First-principles data

compound	symmetry	system	functional	remark	result	observed
LiBeAs	P4/nmm	+2.25% biaxial strain in the (110) plane	PBE+D3	doubtful	lowest Γ-point phonon frequency excluding acoustic modes (imaginary reported as negative) 107.8 cm^-1	-
ordered CdS0.25Se0.75	P3m1, No. 156	-	GW (G0W0@PBEsol)	-	computed band gap 1.2 eV	-
ordered Mg0.375Zn0.625O	P3m1, No. 156	ordered P3m1 structure with 12% unlike-atom pairs	GGA-PBEsol	-	lattice constant a 3.254 Å; unit-cell edge length c 20.64 Å; D_calc 4.631 g cm⁻³; mean nearest-neighbour (NN) spacing 1.971 Å	-
In4AlBN6	P3m1, No. 156	-	r²SCAN	-	electron effective mass 0.09 m_0	-
Sc2Ge2Se2S3	P3m1, No. 156	(0001) biaxial strain, ε = +1%	GGA-PBEsol	doubtful: it includes the strain energy of another functional's geometry	E(ε) − E(0) 9.058 meV/atom	-
MgHfSi	P63/mmc	-	WC	-	heat of formation -0.2 eV/atom	-
ScSbSe2Te	-	two-dimensional (2D) nanosheet	PW91	doubtful	ionization energy 4.8 eV	-
In2NP	P-4m2, No. 115	-	PET-MAD-S 1.6 (machine-learned potential)	-	C44 49.72 GPa; polycrystalline Poisson's ratio ν (Hill average) 0.318; hardness (Vickers, empirical estimate) 5.831 GPa; speed of sound (longitudinal, polycrystalline) 5.046 km/s; v_t (polycrystal) 2.608 km/s; θ_D from elastic constants 319.8 K	-
Nb3MoS7Se	P3m1, No. 156	-	PBE+D3(BJ)	-	mean atomic volume 19 Å³/atom	-
Tl2Au2SnS4	Ibam, No. 72	-	GGA-PBEsol	-	electron effective mass 0.38 m_0	-
ordered SnS0.5Se0.5	Pmn2_1, No. 31	(010) biaxial strain, ε = -2%	rev-vdW-DF2	-	E(ε) − E(0) 6.183 meV/atom; mean biaxial stress (tension positive) -1.927 GPa	-
TlBiO3	Pbcm	-	r²SCAN	-	hole eff. mass (directional harmonic avg.) 1.337 m_0	-
Ta3Ga2	P4/mbm	-1% biaxial strain in the (110) plane	GGA-PBE	-	mean density of states in a window of roughly ±0.2 eV centred on E_F 0.322 states/eV per atom; E(ε) − E(0) 3.830 meV/atom; mean biaxial stress (tension positive) -3.552 GPa	-
GaN	-	(0001) biaxial strain, ε = +1.5%	GGA-PBE	-	mean atomic volume 12 Å³/atom	unstrained GaN (P63mc): volume 11.52 Å³/atom (diffraction)
ordered SrZr0.5Ti0.5O3	Fm-3m, No. 225	under uniaxial strain of +2% in the [111] direction	PET-OMat-S (machine-learned potential)	-	mean atomic volume 13 Å³/atom	-
BaMg2	P63/mmc	-	r²SCAN+SOC	-	mean density of states in a window of roughly ±0.4 eV centred on E_F 0.747 states/eV per atom	-
TiP-type ZrAs	-	-	revPBE	-	mean density of states in a window of roughly ±0.2 eV centred on E_F 0.331 states/eV per atom	-
ordered Ge0.125Si0.875	Pm, No. 6	under uniaxial strain of +2.4% in the [001] direction	PET-MAD-S 1.6 (machine-learned potential)	-	E(ε) − E(0) 5.205 meV/atom; longitudinal stress in uniaxial tension (+) or compression (−) 3.372 GPa	-
TiWO5	Pmn2_1, No. 31	-	PET-OMAD-S (machine-learned potential)	-	Hill shear modulus 51.03 GPa; aggregate Young's modulus Y (VRH) 137.3 GPa; highest Γ-point phonon frequency of the simulation cell 976.5 cm^-1; polycrystalline Poisson's ratio ν (Hill average) 0.346; speed of sound (longitudinal, polycrystalline) 6.187 km/s; v_t (polycrystal) 3.004 km/s	-
Sc4GaN5	Immm	-	r²SCAN	-	computed band gap 0.8 eV	-
MgLaScO4	I4mm, No. 107	-	GGA-PBE	-	computed lowest direct band-gap energy E_dir 2.893 eV	-
cubic perovskite BaTiO3	-	uniaxial [110] strain of +1%, laterally clamped	GGA-PBEsol	-	lowest Γ-point phonon frequency excluding acoustic modes (imaginary reported as negative) -215.2 cm^-1; orientationally averaged electronic relative permittivity ε_r,∞ 6.745; directionally averaged long-wavelength refractive index 2.597	unstrained BaTiO3 (P4mm): electronic permittivity 5.76 (square of refractive index); unstrained BaTiO3 (cubic perovskite, Pm-3m): refractive index 2.4 (single crystal, paraelectric phase)
ordered HfSi1.5Ge0.5C2	R3m, No. 160	-	rev-vdW-DF2	-	mean atomic volume 14 Å³/atom	-
TiW	P2_1/m, No. 11	(001) biaxial strain, ε = +0.5%	GGA-PBEsol	-	mean atomic volume 16 Å³/atom	-
Y2InGaO6	P-6m2	-	MACE-MPA-0 (machine-learned potential)	without LO-TO splitting	top zone-centre optical mode 689 cm^-1	-
ordered Y3Sc0.5In0.5N4	C2/m, No. 12	under uniaxial strain of +4.5% in the [100] direction	SevenNet-0 (machine-learned potential)	-	E(ε) − E(0) 21.34 meV/atom; longitudinal stress in uniaxial tension (+) or compression (−) 11.02 GPa	-
Rb5CuSe3	P-62m, No. 189	(11-20) biaxial strain, ε = +2%	PET-OMat-S (machine-learned potential)	-	lowest Γ-point phonon frequency excluding acoustic modes (imaginary reported as negative) 28.26 cm^-1	-
Hf5Nb3C8	P4mm, No. 99	-	r²SCAN	doubtful: it includes the strain energy of another functional's geometry	heat of formation -1.0 eV/atom	-
CuGaS2	P63/mmc	-	GGA-PBE	-	electron effective mass 0.30 m_0	CuGaS2 (I-42d): electron mass 0.13 m_e (phase-shift-difference)
CoCu	P-6m2, No. 187	under uniaxial strain of +1.6% in the [11-20] direction	GGA-PBEsol	-	mean density of states in a window of roughly ±0.2 eV centred on E_F 1.042 states/eV per atom; ⟨v_F⟩ 3.117 10⁵ m/s; DOS spin polarization near E_F -67.89 %; largest local magnetic moment (spin contribution) 1.696 μ_B; E(ε) − E(0) 1.353 meV/atom	-
ordered GeS0.5Se0.5	-	two-dimensional (2D) nanosheet	WC	-	electron affinity 3.4 eV	-
alpha-GeTe	-	-	PW91+SOC	-	computed lowest direct band-gap energy E_dir 0.463 eV	-